Calculated properties

[PBEsol] EuHgPb in P6_3mc: spin polarization ratio near the Fermi energy = 84.54 %, highest spin moment of any atom = 6.877 μ_B
[LDA] As4Au3Ca2 in P4mm: volume = 20 Å^3/atom
[MACE-MPA-0 (machine-learned potential)] FeO6RuTi2 in Cm (remark: doubtful: it relaxed to a cell whose proportions differ from the given one's by over 8%): incompressibility = 106 GPa
[WC] Cs2Cu2HfSe4 in P2, C222-type order, 100% pairs of dissimilar atoms: calculated bandgap energy = 1.9 eV
[HLE17] C26H10F2N4S2 in P-1, at a pressure of 4 GPa (remark: doubtful): conduction-band effective mass = 0.98 m_0
[HSE06] Ag5PdAl9 in R3: calculated bandgap energy = 0.0 eV
[BLYP] C3Cr2Ta2 in C2/m: electronic density of states near the Fermi level (within about 0.2 eV) = 0.501 states/eV per atom
[LDA] tantalum monoboride (TaB) in Cmcm: electronic density of states near the Fermi level (within about 0.2 eV) = 0.210 states/eV per atom, mean Fermi velocity ⟨vF⟩ = 6.643 10⁵ m/s
[PBEsol+DMFT] CoNiSb4V2 in P-3m1, under biaxial strain of -1.5% in the (0001) plane: highest long-lived on-site d-electron moment in the paramagnetic (PM) phase = 0.591 μ_B, largest instantaneous d-shell moment m_inst = 2.072 μ_B, quasiparticle mass enhancement factor m*/mb = 1.471
[MACE-MPA-0 (machine-learned potential)] Fe3Ir3Co8 in Cmmm, +1.5% uniaxial strain along [010]: volume = 12 Å^3/atom
[PBEsol] HfPd in P4/nmm, under biaxial strain of +3% in the (110) plane: volume = 18 Å^3/atom
[r²SCAN] Li3PO4 in P-43m: volume = 9 Å^3/atom [measured: Li3PO4 (Pnma): volume 9.93 Å³/atom (diffraction)]